Simulation summary

Cd3Mg2STe4 in No. 44 by PET-OMAD-S (machine-learned potential) -> shear modulus (Hill average) 12.77 GPa, Young's modulus (Hill average) 34.68 GPa, Poisson's ratio (Hill average) 0.358, longitudinal speed of sound in a polycrystal 3.447 km/s, transverse speed of sound in a polycrystal 1.622 km/s, elastic Debye temperature 171.6 K
HfNbGe2 in No. 166 by PBEsol -> elastic constant C13 121.2 GPa, elastic constant C33 179.5 GPa, elastic constant C44 110.5 GPa, Drude plasma energy (mean over directions) 3.939 eV, Drude plasma energy (in the basal plane) 4.124 eV, Drude plasma energy (along c) 3.542 eV
Mg2AgGaS4 in No. 121 by PET-MAD-S 1.6 (machine-learned potential) -> bulk modulus 61 GPa
AuCu2 in Immm by PET-OMAD-S (machine-learned potential) (remark: without LO-TO splitting) -> top optical phonon 198 cm-1
Ti4TaAg3Al2 in No. 99 by MACE-MPA-0 (machine-learned potential) -> volume 16.9 Å³/atom
SnTe3 in No. 123 by SevenNet-0 (machine-learned potential) -> lowest optical phonon at the zone centre (negative if imaginary) -31.12 cm⁻¹
anatase HfO2 in No. 141 by r2SCAN -> volume 13.8 Å³/atom; vs measured: HfO2 (P21/c): volume = 11.53 Å³/atom (diffraction)
AlNbO4 in I41md by PBEsol -> volume 10.3 Å³/atom
BaZrO3 in I4/mcm, -3% biaxial strain in the (001) plane by PBEsol (remark: without LO-TO splitting) -> top optical phonon 821 cm-1; vs measured: unstrained BaZrO3 (cubic perovskite, Pm-3m): highest zone-centre phonon = 516 cm⁻¹ (single crystal, infrared reflectivity with Kramers-Kronig analysis)
Ba3BeN2O in P4/mmm by PBE0+SOC -> calculated smallest direct gap 2.086 eV
Sr2CaSbBr3 in P4/mmm by PET-OMAD-S (machine-learned potential) -> volume 34.9 Å³/atom
NiSn2 in Fm-3m by r2SCAN -> electron-phonon coupling constant λ 0.260, electrons' mean free path at 300 K 15.32 nm